First-principles data

| Compound | Symmetry | observed | Theory | Calculated band gap [eV] |
|---|---|---|---|---|
| orthorhombic MoO₃ | Pmc2₁, orthorhombic | MoO3 (orthorhombic alpha-MoO3, Pnma): band gap = 3.2 eV | DFT-HSE06 | 2.7 |
| vasilite (Pd₁₆S₇) | - | band gap = 0 eV (cubic, a metal, no gap) | DFT-r2SCAN | 0.0 |
| Na6LaSb3 | Immm | - | DFT-HSE06 | 0.7 |
| WSeS | P-6m2 | WSeS (P3m1): optical gap = 1.9 eV (film, 1 layer, 0 K, photoluminescence) | HSE06+D3 | 1.2 |